Formula; Symmetry; System; Theory; Result; experiment
monoclinic AgNaO4Rh2; P2/m; -; hybrid DFT (HSE06); calculated minimum vertical gap between the valence and conduction bands 2.20 eV; -
monoclinic KNO; P2_1/c; -; r2SCAN, of the electrons alone, at long wavelengths; "n 1.592; double refraction 0.273"; -
orthorhombic HfTiO4 (hafnium titanate); Pnc2; -; hybrid DFT (HSE06); calculated energy gap 4.9 eV; HfTiO4 (orthorhombic, Pbcn): optical gap = 3.42 eV (film, annealed, indirect allowed transition, XPS Hf:Ti 0.38:0.62, optical absorption)
α-BeCl2; Ibam; -; r2SCAN+rVV10; calculated energy gap 7.0 eV; -
cubic K2NiF6 (potassium hexafluoronickelate(IV)); Fm-3m; -; hybrid DFT (HSE06); E_f -2.3 eV atom⁻¹; formation enthalpy = -1963 kJ/mol (at 298 K, by solution calorimetry)
tetragonal In3SbTe2 (IST); I4/mmm; -; r2SCAN+rVV10; E_f -0.3 eV atom⁻¹; -
high-pressure orthorhombic iron tetraphosphide; -; -; hybrid DFT (HSE06); calculated energy gap 1.9 eV; FeP4 (monoclinic, P21/c): band gap = 0.32 eV (300 K, thermal gap, twice the resistivity activation energy, resistivity vs temperature)
monoclinic BiCu2S4Y; Pm; -; DFT (r2SCAN); calculated minimum vertical gap between the valence and conduction bands 1.29 eV; -
rhombohedral GaGeTe (gallium germanium telluride); R-3m; -; r2SCAN+D4, averaged at 300 K; average effective mass of holes 0.24 m₀; -
orthorhombic Be2CaCu2Pd; Cmmm; -; DFT (r2SCAN); "energy relative to competing phases 40 meV atom⁻¹; electronic DOS g(E_F) 0.35 per eV per atom"; -
AgTh3AsO5; P4/nmm; temperature: 300; DFT (r2SCAN); "κ_L along the highest-κ direction at 300 K (r2SCAN, BTE) 6.42 W/mK; directionally averaged lattice thermal conductivity κ_l at 300 K for a monoisotopic composition (Peierls–Boltzmann equation, r2SCAN) 4.98 W/mK; τ_4ph⁻¹/τ_tot⁻¹ for heat-carrying modes (r2SCAN-BTE, T = 300 K) 7 %; phonon mean-free-path at a normalised accumulated thermal conductivity of 0.5 at 300 K (Peierls–Boltzmann equation, r²SCAN) 9.0 nm"; -
TlICl2; R-3m; -; hybrid DFT (HSE06); calculated minimum vertical gap between the valence and conduction bands 3.08 eV; -
orthorhombic Li2ZnBr4 (lithium zinc bromide); Pmn2_1; -; r2SCAN+rVV10; "max. k_t² 3.8 %; maximum longitudinal piezoelectric coefficient d_33 11.5 pC/N; piezoelectric coefficient e_33 along the direction of its maximum 0.23 C/m2; maximum effective transverse piezoelectric coefficient e31,f 0.20 C/m2; maximum longitudinal piezoelectric voltage coefficient 239.1 mV m/N; maximum energy harvesting figure of merit e31,f²/ε 0.9 GPa"; -
Rb2MgTe2; Ibam; -; r2SCAN+rVV10; magnetic moment 0.0 Bohr magnetons per atom; -
NiTh2N3; Immm; -; DFT (r2SCAN); atomic volume 14 Å^3/atom; -
trigonal Fe3Pd2Zn; P-3m1; -; DFT (PBE); atomic volume 14 Å^3/atom; -